First-principles data

| Crystal | Symmetry | Case | Theory | Remark | Theoretical E_gap [eV] | observed |
|---|---|---|---|---|---|---|
| Cs2Cd2SPo2 | C2/m | +1% uniaxial strain along [001] | B1WC | - | 1.78 | - |
| Zn3CoN | P4/mmm | +2% uniaxial strain along [001] | HSE12s | - | 0.00 | - |
| ZnTe | P63mc | - | GW (G₀W₀@r²SCAN) | - | 2.42 | ZnTe (phase not stated): band gap 2.26 eV (300 K, direct; zincblende and wurtzite not distinguished) |
| Zr2SiGeO8 | I-4m2 | - | r²SCANh | - | 6.18 | - |
| Hf2N2Se | P63/mmc | - | HSE | - | 1.43 | - |
| Mg2Cd2HgSeTe4 | Cm | -2% biaxial strain in the (010) plane | DSH | - | 1.96 | - |
| Zn4S2SeTe | P4mm | - | GGA-PBEsol | - | 0.00 | - |
| Al3NP2 | Imm2 | at 5 GPa | HSE | - | 0.90 | - |
| Mg2CdZn2S5 | I-4m2 | - | DD-RSH-CAM | - | 4.12 | - |
| La2YFe3Si6 | C2/m | +2.25% shear strain between [100] and [010] | r²SCAN | - | 0.00 | - |
| SiO2 | C2221 | +4.5% uniaxial strain along [001], other dimensions held | HSE | doubtful: the cell's symmetry or starting geometry may have kept it from a lower structure | 7.36 | unstrained SiO2 (quartz, P3121): band gap 9.0 eV (approximate) |
| Cs2KPdCl5F | Cm | on the lattice of Rb2KPdCl5F | r²SCAN | - | 0.00 | - |
| 1T-PtS2 | - | +1.5% biaxial strain in the (10-10) plane | HISS | - | 1.76 | unstrained PtS2 (P-3m1): band gap 0.7 eV (powder, quoted from Hulliger) |
| SnHfSiGeO7 | P1 | -1.2% uniaxial strain along [001] | DFT-LDA | - | 2.97 | - |
| Ca4Co2NiPtN4 | Fmmm | - | GGA-PBEsol | - | 0.00 | - |
| BeCu2PbSe4 | I-42m | on the lattice of BeCu2GeSe4 | HSE | - | 0.00 | - |
| In3AlN2As2 | R3m | - | r²SCAN | - | 0.00 | - |
| Ga2AlP2Sb | I-4m2 | - | mBJ | - | 1.25 | - |
| YNiAgZn | R3m | - | HSE | - | 0.00 | - |
| A15 Nb3Ir | - | +1% biaxial strain in the (001) plane, other dimensions held | vdW-DF3-opt1 | - | 0.00 | unstrained Nb3Ir (Pm-3n): band gap 0 eV (a metal, no gap) |
| BaCN2 | C2/m | - | mTASK | - | 5.83 | - |
| NbAsS | Immm | -1.5% uniaxial strain along [001] | HSE | - | 0.00 | - |
| Rb3BAs2 | C2/c | at 1.5 GPa | evGW@r²SCAN | - | 3.14 | - |
| Nb5Si | Cmmm | - | vdW-DF3-opt1 | - | 0.00 | - |